DFT results

Calculations on ScTiNb2Si2 (space group Ima2) with HSE06 yield a density of states within about 0.4 eV of the Fermi energy of 0.514 states/eV per atom.
With vdW-DF2, we obtain for TiMo2NbTe8 (space group Pmm2) a density of states within about 0.4 eV of the Fermi energy of 0.660 states/eV per atom.
Calculations on trigonal As4 Se7 Sn1 (space group P3̄m1, no. 164) (in the unit cell of SnSb₄Se₇) with LDA (VWN) yield a density of states within about 0.4 eV of the Fermi energy of 0.313 states/eV per atom.
Calculations on rhombohedral Pd1 Pt3 Se8 (space group R3̄m, no. 166) (+5.4% shear, axes [112̄0] and [0001]) with r2SCAN-L yield a density of states within about 0.4 eV of the Fermi energy of 0.153 states/eV per atom.
Calculations on BaSrMn4O8 (space group P-31m) with PBEsol yield a density of states within about 0.4 eV of the Fermi energy of 0.417 states/eV per atom, a spin polarisation in the vicinity of the Fermi level of 80.97 % and a largest atomic spin magnetic moment of 3.514 μ_B.
With LDA, we obtain for orthorhombic Co1 Mn1 Ti6 (space group Pmmm, no. 47) a density of states within about 0.4 eV of the Fermi energy of 1.309 states/eV per atom.
Calculations on tetragonal Co1 N5 Zr4 (space group I4/m, no. 87) (antiferromagnetic order between adjacent (101) planes) with PBEsol yield a density of states within about 0.4 eV of the Fermi energy of 0.336 states/eV per atom, a largest atomic spin magnetic moment of 1.971 μ_B and an energy relative to the ferromagnetically initialized state of -64.80 meV per Co atom.
With HISS, we obtain for orthorhombic C3 Ti3 Zr1 (space group Cmcm, no. 63) a density of states within about 0.4 eV of the Fermi energy of 0.312 states/eV per atom.
With WC, we obtain for cubic Ga1 Mn1 Ru1 Zn1 (space group F4̄3m, no. 216) (up-up-down-down spin configuration) a density of states within about 0.4 eV of the Fermi energy of 0.733 states/eV per atom, a largest atomic spin magnetic moment of 3.006 μ_B and an energy difference ΔE with respect to the FM-initialised solution of 228.1 meV per Mn atom.
Calculations on ScCo2Sn (space group Pm-3m) with PBEsol yield a density of states within about 0.4 eV of the Fermi energy of 0.585 states/eV per atom, a spin polarisation in the vicinity of the Fermi level of 13.50 %, a largest atomic spin magnetic moment of 0.704 μ_B, a magnetocrystalline anisotropy energy E_MCA (positive favors an easy axis) of 0.000 meV/atom, an E_MCA/V (easy axis positive) of 0.000 MJ/m³ and a μ_orb of the most magnetic element of 0.034 μ_B. When ScCo2Sn (Fm-3m) is measured, the ordered moment is 0.55 μB (for Co, magnetization at 5 K).
Calculations on MgCdCu3Ga (space group P63mc) with MS0 yield a density of states within about 0.4 eV of the Fermi energy of 0.186 states/eV per atom.
With r2SCAN+rVV10, we obtain for triclinic S4 Se2 Sn2 W1 (space group P1, no. 1) (Cm-ordered) a density of states within about 0.4 eV of the Fermi energy of 0.300 states/eV per atom and an energy relative to the C2/m ordering of -23.58 meV/atom.
With r2SCAN+D3(BJ), we obtain for trigonal S2 Se2 Te2 Zr3 (space group P3m1, no. 156) (P3m1 ordering, 16% unlike pairs) a density of states within about 0.4 eV of the Fermi energy of 0.457 states/eV per atom.
With rVV10, we obtain for trigonal S1 Se9 Ti1 V4 (space group P3m1, no. 156) a density of states within about 0.4 eV of the Fermi energy of 0.670 states/eV per atom, a spin polarisation in the vicinity of the Fermi level of 28.59 %, a Hill-averaged shear modulus GH of 23.11 GPa, an E_VRH of 57.24 GPa, a C11 of 96.64 GPa and a C12 of 14.03 GPa.
With r2SCAN+SOC, we obtain for orthorhombic Ce2 Cu2 O2 S1 Te1 (space group Imma, no. 74) a density of states within about 0.4 eV of the Fermi energy of 0.764 states/eV per atom, a largest atomic spin magnetic moment of 0.932 μ_B and a max. abs. orbital moment on a single atom of 0.129 μ_B.
With r2SCAN-L, we obtain for BeZrIrAl (space group P-42m) a density of states within about 0.4 eV of the Fermi energy of 0.344 states/eV per atom.
Calculations on tetragonal Ag1 Ca1 F4 (space group I4/mcm, no. 140) with r2SCAN yield a density of states within about 0.4 eV of the Fermi energy of 0.443 states/eV per atom.
Calculations on monoclinic Co1 Se8 Ti4 (space group C2/m, no. 12) with r2SCAN yield a density of states within about 0.4 eV of the Fermi energy of 0.444 states/eV per atom, a spin polarisation in the vicinity of the Fermi level of -21.37 % and a largest atomic spin magnetic moment of 1.912 μ_B.
With r2SCAN, we obtain for YCu7O12 (space group Im-3) a density of states within about 0.4 eV of the Fermi energy of 0.372 states/eV per atom.
Calculations on monoclinic C1 Cd1 Cr2 (space group Cm, no. 8) (uud spin arrangement) with r2SCAN yield a density of states within about 0.4 eV of the Fermi energy of 0.530 states/eV per atom and a spin polarisation in the vicinity of the Fermi level of -21.85 %.
With LDA, we obtain for trigonal S3 Se1 Sn1 V1 (space group P3m1, no. 156) a density of states within about 0.4 eV of the Fermi energy of 0.593 states/eV per atom, a spin polarisation in the vicinity of the Fermi level of -9.41 % and a largest atomic spin magnetic moment of 0.519 μ_B.
With r2SCAN, we obtain for tetragonal Rh1 Ti4 Zn1 (space group P4/nmm, no. 129) (uniaxially strained by +1.5% along [110], zero transverse strain) a density of states within about 0.4 eV of the Fermi energy of 0.661 states/eV per atom, a strain energy per atom of 1.982 meV/atom and a uniaxial normal stress (compression negative) of 3.466 GPa.
With LDA (VWN), we obtain for Ta2Ir5RuSi4 (space group I4/mmm) a density of states within about 0.4 eV of the Fermi energy of 0.444 states/eV per atom.
With WC, we obtain for CsCl-type CoSi (space group Pm-3m) (spins alternating (001) planes) a density of states within about 0.4 eV of the Fermi energy of 0.668 states/eV per atom and a largest atomic spin magnetic moment of 0.000 μ_B.
Calculations on TiSn2NbTe8 (space group P3m1) with HSE06+D3(BJ) yield a density of states within about 0.4 eV of the Fermi energy of 0.422 states/eV per atom.
Calculations on Zr3Au3Zn3Al2Ga (space group P-1) with BEEF-vdW yield a density of states within about 0.4 eV of the Fermi energy of 0.528 states/eV per atom.
Calculations on orthorhombic Fe10 Ga5 Si1 (space group Immm, no. 71) with PBEsol+SOC yield a density of states within about 0.4 eV of the Fermi energy of 0.964 states/eV per atom, a largest atomic spin magnetic moment of 2.485 μ_B and a max. abs. orbital moment on a single atom of 0.064 μ_B.
Calculations on monoclinic C₈H₇Cl₄N₂O₂ (space group P2₁/m, no. 11) with vdW-DF3-opt2 yield a density of states within about 0.4 eV of the Fermi energy of 0.060 states/eV per atom.
With r2SCAN, we obtain for orthorhombic Co1 La2 Sn1 (space group Pnma, no. 62) a density of states within about 0.4 eV of the Fermi energy of 0.760 states/eV per atom, a spin polarisation in the vicinity of the Fermi level of -16.08 % and a largest atomic spin magnetic moment of 1.275 μ_B.
Calculations on hexagonal Co6 Si4 Ti1 (space group P6̄m2, no. 187) (under 8 GPa) with r2SCAN yield a density of states within about 0.4 eV of the Fermi energy of 0.654 states/eV per atom.
Calculations on orthorhombic Pd1 V6 W1 (space group Fmmm, no. 69) with SOGGA yield a density of states within about 0.4 eV of the Fermi energy of 0.936 states/eV per atom.
With PBEsol, we obtain for trigonal As3 Ga2 In4 N3 (space group P3m1, no. 156) (+2.25% biaxial strain in (0001), no Poisson relaxation) a density of states within about 0.4 eV of the Fermi energy of 0.151 states/eV per atom, a strain energy per atom of 10.18 meV/atom and a mean biaxial stress (tension positive) of 3.653 GPa.